compound, symmetry, functional, remark, result, experimental value
monoclinic CrTi2O6, "C2/c, #15", DFT-PBE, -, max. atomic moment 1.66 μ_B; energy advantage of parallel spin alignment over the best alternative arrangement 1.1 meV per magnetic atom, -
trigonal EuB2O3F2, "P31m, #157", HSE06+D3, -, max. atomic moment 6.82 μ_B; Js 1.04 T; energy advantage of parallel spin alignment over the best alternative arrangement 0.0 meV per magnetic atom, -
Li2CuCo2O6, C2/m, r²SCAN+U, -, max. atomic moment 0.48 μ_B; Js 0.00 T; energy advantage of parallel spin alignment over the best alternative arrangement -2 meV per magnetic atom, -
tetragonal CsCoF4, "P4/mmm, #123", r²SCAN+U, -, max. atomic moment 3.08 μ_B; Js 0.00 T; energy advantage of parallel spin alignment over the best alternative arrangement -127.8 meV per magnetic atom, -
rhombohedral LiEu2SbO6, "R3, #146", DFT-r2SCAN, -, max. atomic moment 5.97 μ_B; Js 1.12 T, -
hexagonal ScMn6Ga2Ge4, "P6/mmm, #191", DFT-r2SCAN, the magnetic order is undecided, max. atomic moment 2.57 μ_B; Js 0.86 T; magnitude of the spin polarization at the Fermi level 37 %; energy advantage of parallel spin alignment over the best alternative arrangement 1 meV per magnetic atom, -
Sc6FeTe2, P-62m, DFT-r2SCAN, -, max. atomic moment 2.39 μ_B; Js 0.13 T; magnitude of the spin polarization at the Fermi level 3 %; energy advantage of parallel spin alignment over the best alternative arrangement 16 meV per magnetic atom, -
tetragonal LaU2Sb3S3, "P4/nmm, #129", DFT-r2SCAN, -, max. atomic moment 2.55 μ_B; Js 0.29 T; magnitude of the spin polarization at the Fermi level 69 %; energy advantage of parallel spin alignment over the best alternative arrangement 4 meV per magnetic atom, -
FeAsO4, I41md, DFT-r2SCAN, -, max. atomic moment 3.83 μ_B; Js 0.00 T; energy advantage of parallel spin alignment over the best alternative arrangement -138.8 meV per magnetic atom, "FeAsO4 (P21/c): ordered moment = 4.01 μB (for Fe, 4.2 K, time-of-flight neutron powder diffraction)"
Cs3GdI6, R-3m, DFT-PBE, -, max. atomic moment 6.92 μ_B; Js 0.11 T; energy advantage of parallel spin alignment over the best alternative arrangement 0.0 meV per magnetic atom, -
AgRuF6, P42/mcm, DFT-r2SCAN, -, max. atomic moment 1.61 μ_B; Js 0.00 T; energy advantage of parallel spin alignment over the best alternative arrangement -1 meV per magnetic atom, -
L12 Pd3Au, "Pm-3m, #221", r²SCAN+rVV10, -, max. atomic moment 0.24 μ_B; Js 0.14 T; magnitude of the spin polarization at the Fermi level 32 %, -
monoclinic Tl2CuPdCl6, "P21/m, #11", r²SCAN+rVV10, -, max. atomic moment 0.58 μ_B; Js 0.00 T; energy advantage of parallel spin alignment over the best alternative arrangement -7.5 meV per magnetic atom, -
Mn2B, P-62m, DFT-r2SCAN, -, max. atomic moment 2.98 μ_B; Js 0.73 T; magnitude of the spin polarization at the Fermi level 51 %; energy advantage of parallel spin alignment over the best alternative arrangement 65.2 meV per magnetic atom, -
monoclinic FePdF6, "C2/m, #12", r²SCAN+U, -, max. atomic moment 4.04 μ_B; Js 0.32 T; energy advantage of parallel spin alignment over the best alternative arrangement -13 meV per magnetic atom, -
hexagonal Fe4BP, "P-6, #174", DFT-r2SCAN, -, max. atomic moment 2.47 μ_B; Js 1.64 T; magnitude of the spin polarization at the Fermi level 59 %; energy advantage of parallel spin alignment over the best alternative arrangement 71 meV per magnetic atom, -